| Compound | Symmetry | System | Method | Remark | Result | experiment |
|---|---|---|---|---|---|---|
| NaNi2Si2 | I4/mmm | - | r2SCAN | - | mean atomic volume 15 A^3/atom | - |
| TiTa<sub>3</sub>Si<sub>2</sub>(20-1) surface | P2<sub>1</sub>/m | - | r2SCAN | - | electron work function 4.1 eV | - |
| NaYSiO<sub>4</sub> (sodium yttrium orthosilicate) | Pnma | (101) slab | r2SCAN | - | surface energy per unit area 1.1 J/m^2 | - |
| Er<sub>4</sub>Lu<sub>3</sub>Pd<sub>4</sub> | I4/mmm | - | r2SCAN | - | mean atomic volume 23 A^3/atom | - |
| NaPrTe<sub>2</sub> | R-3m | - | G0W0 from r2SCAN | 4f levels left out | computed G₀W₀ gap 2.37 eV | - |
| NaTa<sub>9</sub>Bi<sub>2</sub> | P4/mmm | - | r2SCAN | - | bulk modulus B 98 GPa | - |
| ordered TiGe<sub>1.5</sub>Si<sub>0.5</sub> | Pmma | H<sub>i</sub> | r2SCAN | - | net cell magnetic moment change ΔM for one added H atom 0.00 μ_B | - |
| CuNi<sub>2</sub>ScTe<sub>8</sub> | P-3m1 | - | r2SCAN+rVV10 | - | modulus of rigidity 23 GPa; Young modulus 61 GPa | - |
| Sr2La2Bi3 | R-3m | - | r2SCAN+rVV10 | - | mean atomic volume 41 A^3/atom | - |
| SrGe<sub>4</sub>O<sub>9</sub>(10-10) surface | P321 | - | r2SCAN | - | surface energy per unit area 1.1 J/m^2 | - |
| ordered W<sub>0.5</sub>Mo<sub>0.5</sub>Te<sub>0.5</sub>Se<sub>1.5</sub> | Pm | - | HSE06 | - | mean atomic volume 24 A^3/atom | - |
| Zr<sub>5</sub>Sn<sub>3</sub>C | P6<sub>3</sub>/mcm | - | r2SCAN | - | mean atomic volume 20 A^3/atom | volume 19.82 Å³/atom (diffraction) |